{"compound": "zincblende ZnSe", "system": "substitutional Ir impurity at the Zn site (IrZn), 1 in every 16 substituted", "method": "HSE06 hybrid DFT", "computed max. energy gap near E_F [eV]": 1.697, "computed HOMO-LUMO energy gap ΔE_HL [eV]": 1.697, "total magnetic moment per cell [μ_B]": 3, "largest local magnetic moment (spin contribution) [μ_B]": 1.834, "measured": "undoped ZnSe (F-43m): band gap 2.58 eV (298 K)"}
{"compound": "Zn8Se3Te5", "space_group": "Cm", "method": "r2SCAN-L", "computed max. energy gap near E_F [eV]": 1.085, "computed HOMO-LUMO energy gap ΔE_HL [eV]": 1.085}
{"compound": "Ca4IrO6", "space_group": "R-3c, no. 167", "system": "substitutional Hf impurity at the Ca site (HfCa) (6-fold site), 1 in every 16 substituted", "method": "HSE06 hybrid DFT", "computed max. energy gap near E_F [eV]": 2.794, "computed HOMO-LUMO energy gap ΔE_HL [eV]": 1.001, "total magnetic moment per cell [μ_B]": 2, "largest local magnetic moment (spin contribution) [μ_B]": 0.682}
{"compound": "HgTe", "space_group": "F-43m, no. 216", "system": "substitutional P impurity at the Hg site (PHg), 1 in every 16 substituted", "method": "r2SCAN meta-GGA", "computed max. energy gap near E_F [eV]": 0.416, "computed HOMO-LUMO energy gap ΔE_HL [eV]": 0.000, "measured": "undoped HgTe (F-43m): band gap 0.0 eV (300 K)"}
{"compound": "delafossite YCuO2", "space_group": "R-3m, no. 166", "method": "DD-r2SCANH", "computed max. energy gap near E_F [eV]": 4.572, "computed HOMO-LUMO energy gap ΔE_HL [eV]": 4.572, "measured": "YCuO2 (phase not stated): optical gap 3.5 eV"}
{"compound": "Cs2RbGaF6", "space_group": "Fm-3m, no. 225", "system": "neutral Rb vacancy (VRb), 40-atom host supercell", "method": "BLYP", "computed max. energy gap near E_F [eV]": 6.378, "computed HOMO-LUMO energy gap ΔE_HL [eV]": 0.000}
{"compound": "B1 MgO", "system": "substitutional Te impurity at the Mg site (TeMg), 1 in every 27 substituted", "method": "HSE06 hybrid DFT", "computed max. energy gap near E_F [eV]": 2.644, "computed HOMO-LUMO energy gap ΔE_HL [eV]": 2.644, "measured": "undoped MgO (rock-salt, Fm-3m): band gap 8.0 eV (approximate value)"}
{"compound": "ordered Mg0.25Zn0.75S", "space_group": "Pmm2, no. 25", "system": "substitutional Se impurity at the S site (SeS) (next to 2 Mg and 2 Zn), 1 in every 16 substituted", "method": "DSH", "computed max. energy gap near E_F [eV]": 4.036, "computed HOMO-LUMO energy gap ΔE_HL [eV]": 4.036, "measured": "Mg0.25Zn0.75S (alloy, P63mc): band gap 3.95 eV (film, 300 K, optical transmission)"}
{"compound": "Ba4SiCl4", "space_group": "C2/m, no. 12", "system": "substitutional La impurity at the Ba site (LaBa) (next to 4 Cl and 2 Si), 1 in every 12 substituted", "method": "mBEEF", "computed max. energy gap near E_F [eV]": 0.714, "computed HOMO-LUMO energy gap ΔE_HL [eV]": 0.000}
{"compound": "Ca2NH", "space_group": "R-3m", "system": "neutral Ca vacancy, 28-atom cell", "method": "DD-RSH-CAM", "remark": "doubtful", "computed max. energy gap near E_F [eV]": 1.697}
{"compound": "ordered SrHf0.75Zr0.25O3", "space_group": "P-1, no. 2", "method": "HSE06 hybrid DFT", "computed max. energy gap near E_F [eV]": 5.672, "computed HOMO-LUMO energy gap ΔE_HL [eV]": 5.672}
{"compound": "LaCrP2O8", "space_group": "P-3, no. 147", "system": "substitutional Si impurity at the P site (SiP), 1 in every 6 substituted", "method": "GGA-PBEsol", "computed max. energy gap near E_F [eV]": 2.024, "computed HOMO-LUMO energy gap ΔE_HL [eV]": 0.000}
{"compound": "K3GeSe3", "space_group": "C2/m, no. 12", "system": "substitutional Pb impurity at the Ge site (PbGe), 1 in every 4 substituted", "method": "TM", "computed max. energy gap near E_F [eV]": 1.415, "computed HOMO-LUMO energy gap ΔE_HL [eV]": 1.415}
{"compound": "ordered In0.75Al0.25As", "space_group": "Amm2, no. 38", "system": "substitutional Mg impurity at the In site (MgIn) (site 1 of 2), 1 in every 12 substituted", "method": "HSE06 hybrid DFT", "computed max. energy gap near E_F [eV]": 0.927, "computed HOMO-LUMO energy gap ΔE_HL [eV]": 0.000}
{"compound": "NaLiMnS2", "space_group": "P1, no. 1", "system": "neutral Li-on-Na antisite (LiNa), 30-atom host supercell", "method": "evGW0@r2SCAN", "computed max. energy gap near E_F [eV]": 4.410, "computed HOMO-LUMO energy gap ΔE_HL [eV]": 4.410}
{"compound": "Ti3Si5C8", "space_group": "P3m1, no. 156", "system": "substitutional P impurity at the C site (PC) (site 2 of 8), 3.12% P doping", "method": "HSE06 hybrid DFT", "computed max. energy gap near E_F [eV]": 1.406, "computed HOMO-LUMO energy gap ΔE_HL [eV]": 0.000}
{"compound": "Y2NiF8", "space_group": "C2/m, no. 12", "system": "neutral F vacancy (VF) (next to 1 Ni and 1 Y), 33-atom host supercell", "method": "HISS", "computed max. energy gap near E_F [eV]": 3.186, "computed HOMO-LUMO energy gap ΔE_HL [eV]": 3.186, "total magnetic moment per cell [μ_B]": 5, "largest local magnetic moment (spin contribution) [μ_B]": 1.806}
{"compound": "BiTaO4", "space_group": "P-1, no. 2", "system": "substitutional Si impurity at the O site (SiO) (site 8 of 8), 1 in every 16 substituted", "method": "r2SCAN meta-GGA", "remark": "doubtful", "computed max. energy gap near E_F [eV]": 1.216, "measured": "undoped BiTaO4 (P-1): band gap 2.77 eV (powder, UV-visible diffuse reflectance)"}
{"compound": "Na2LiRhH6", "space_group": "Fm-3m, no. 225", "system": "substitutional Pb impurity at the Li site (PbLi), 1 in every 4 substituted", "method": "GGA-PBEsol", "computed max. energy gap near E_F [eV]": 0.993, "computed HOMO-LUMO energy gap ΔE_HL [eV]": 0.000}
{"compound": "wolframite-type InTaO4", "system": "substitutional Ge impurity at the In site (GeIn), 1 in every 4 substituted", "method": "DSH", "remark": "doubtful: a hybrid seldom loses a moment, so this one has probably kept a false state from its start", "computed max. energy gap near E_F [eV]": 3.947, "computed HOMO-LUMO energy gap ΔE_HL [eV]": 0.000, "total magnetic moment per cell [μ_B]": 0.000, "largest local magnetic moment (spin contribution) [μ_B]": 0.000}
{"compound": "SrCO3", "space_group": "Imm2", "method": "GW (G₀W₀@r2SCAN)", "computed max. energy gap near E_F [eV]": 6.987, "computed HOMO-LUMO energy gap ΔE_HL [eV]": 6.987}
{"compound": "PbCd5Se6", "space_group": "R3", "system": "neutral Cd vacancy (site 2 of 3), 24-atom cell", "method": "DSH+SOC", "computed max. energy gap near E_F [eV]": 1.266, "computed HOMO-LUMO energy gap ΔE_HL [eV]": 1.266}
{"compound": "cubic BaSnO3", "space_group": "Pm-3m, no. 221", "system": "substitutional Si impurity at the Sn site (SiSn), 25% Si doping", "method": "r2SCAN0", "computed max. energy gap near E_F [eV]": 3.616, "computed HOMO-LUMO energy gap ΔE_HL [eV]": 3.616, "measured": "BaSnO3 (cubic perovskite, Pm-3m): band gap 2.99 eV (single crystal, 298 K, indirect, melt-grown, undoped, optical absorption)"}
{"compound": "MnHfAs2O8", "space_group": "I-4m2, no. 119", "system": "substitutional F impurity at the O site (FO) (2-fold site), 1 in every 24 substituted", "method": "r2SCAN+rVV10", "remark": "not the ground state; doubtful", "computed max. energy gap near E_F [eV]": 1.327}